DFT results

RuNi4Si5 (space group Cmmm, orthorhombic) | PET-OMat-S (machine-learned potential) | lowest ω_opt(Γ) (< 0 if imaginary) -69.47 cm⁻¹
C8H6Se2 (space group P2_1/c, monoclinic) | HSE06+D3(BJ) | theoretical VBM–CBM gap 3.17 eV
Al7PSb6 (space group I-4m2, tetragonal) | PET-OMat-S (machine-learned potential) (remark: without LO-TO splitting) | highest-frequency Γ mode without LO–TO splitting 364 cm⁻¹
Hg2SnS2Te (space group I4/mmm) | PET-MAD-S 1.6 (machine-learned potential) | lowest ω_opt(Γ) (< 0 if imaginary) -72.31 cm⁻¹
GdAgSe2 (space group I4_1md, tetragonal), under an applied pressure of 1.5 GPa | MS0 | maximum atom-resolved spin moment 6.829 μ_B
orthorhombic NiGe (space group Pnma, orthorhombic), (001) in-plane biaxial strain of +2%, no out-of-plane cell relaxation | PET-OMAD-S (machine-learned potential) | E(ε) − E(0) 10.90 meV atom⁻¹ | mean biaxial stress (tension positive) 6.329 GPa
C3H6N6O5 (space group P2_1/c, monoclinic) | r²SCAN+D3(BJ) | theoretical VBM–CBM gap 2.29 eV
Ba2CPNIBr (space group Pm, monoclinic) | PBEsol | conduction-band effective mass 1.51 m0
SrPtO3 (space group P6_3/mmc, hexagonal) | r²SCAN+rVV10 | conduction-band effective mass 0.86 m0
AuPbSeF (space group P4/nmm, tetragonal) | vdW-DF3-opt1 | hole effective mass (harmonic mean over directions) 0.365 m0 | GH 23.89 GPa | Young's modulus (Voigt–Reuss–Hill average) 64.60 GPa | C11 115.4 GPa | C12 65.05 GPa
TaRuNi4 (space group F-43m, cubic) | SevenNet-0 (machine-learned potential) | GH 67.84 GPa | Young's modulus (Voigt–Reuss–Hill average) 185.0 GPa | C11 290.9 GPa | C12 194.3 GPa | C44 85.14 GPa | Poisson's ratio (Voigt–Reuss–Hill average) 0.364
Zr2IrAu (space group Pmc2_1, orthorhombic) | AM05 | near-Fermi-level density of states (DOS, window half-width ≈ 0.2 eV) 0.639 states/eV per atom
Mg3N2 (space group P-3m1, trigonal), +3% isotropic strain within the (11-20) plane | HSE06 | theoretical VBM–CBM gap 2.55 eV; vs experiment: unstrained Mg3N2 (Ia-3): band gap = 2.8 eV
C4H2N2O4 (space group P2_1/c, monoclinic), under an applied pressure of 1.5 GPa | r²SCAN+D3(BJ) | maximum distance from C to its first-shell neighbors 1.527 Å | dilatation ΔV/V -5.241 %
Mg3CdGeO6 (space group R3m) | PET-OMat-S (machine-learned potential) | C44 12.92 GPa | Poisson's ratio (Voigt–Reuss–Hill average) 0.401 | longitudinal wave velocity of the polycrystalline aggregate 5.814 km s⁻¹ | vt (polycrystal) 2.364 km s⁻¹ | Debye temperature from elastic constants 340.5 K
C18H14O2S2 (space group P-1) | r²SCAN+D3(BJ) (remark: doubtful) | hole effective mass (harmonic mean over directions) 1.522 m0
ordered PbMgS0.5Se1.5 (space group P4mm, tetragonal), under an applied pressure of 1.5 GPa | GLLB-SC | hole effective mass (harmonic mean over directions) 0.292 m0
TiPd2 (space group I4/mmm), +3% uniaxial strain along [100], other dimensions held | HSE06 | near-Fermi-level density of states (DOS, window half-width ≈ 0.2 eV) 0.421 states/eV per atom | avg. Fermi velocity vF 4.781 10⁵ m/s
YV2Al4 (space group I4/mmm) | MACE-MPA-0 (machine-learned potential) | lowest ω_opt(Γ) (< 0 if imaginary) 130.9 cm⁻¹
In3BP2As2 (space group Cmm2, orthorhombic) | PBEsol | ΔHf -0.02 eV/atom
MnFe5Cd4 (space group P4/mmm, tetragonal) | PBEsol+DMFT | theoretical VBM–CBM gap 0.00 eV
monoclinic InTaO4, -1% isotropic strain within the (010) plane | HSE06 | theoretical VBM–CBM gap 5.33 eV
Ti2Ir6B (space group Fm-3m, cubic) | PET-OMat-S (machine-learned potential) | bulk modulus B0 275 GPa
Al4B2N2As3P (space group P1) | r²SCAN | theoretical minimum direct band gap 0.590 eV
Mn2Se3 (space group R-3, rhombohedral) | HSE06 (remark: doubtful: it includes the strain energy of another functional's geometry) | ΔHf -0.41 eV/atom
Mn2Hf3Si4 (space group C2/m, monoclinic) | PBEsol | near-Fermi-level density of states (DOS, window half-width ≈ 0.2 eV) 0.547 states/eV per atom
Ag2MnGaSe4 (space group C2) | TM | net magnetic moment μ 0.50 μ_B/atom
FrLiHgTe2 (space group I-4m2, tetragonal) | WC | theoretical minimum direct band gap 0.576 eV
BaCoSn3 (space group I4mm, tetragonal) | SevenNet-l3i5 (machine-learned potential) | average volume per atom 26.2 Å³/atom
ScPt7 (space group Fm-3m, cubic) | LDA (remark: doubtful) | near-Fermi-level density of states (DOS, window half-width ≈ 0.2 eV) 0.957 states/eV per atom
Pt3AuAs8 (space group R-3, rhombohedral) | PBEsol | theoretical VBM–CBM gap 0.00 eV
Pt2Ge (space group P6_3/mmc, hexagonal) | SCAN | near-Fermi-level density of states (DOS, window half-width ≈ 0.2 eV) 0.440 states/eV per atom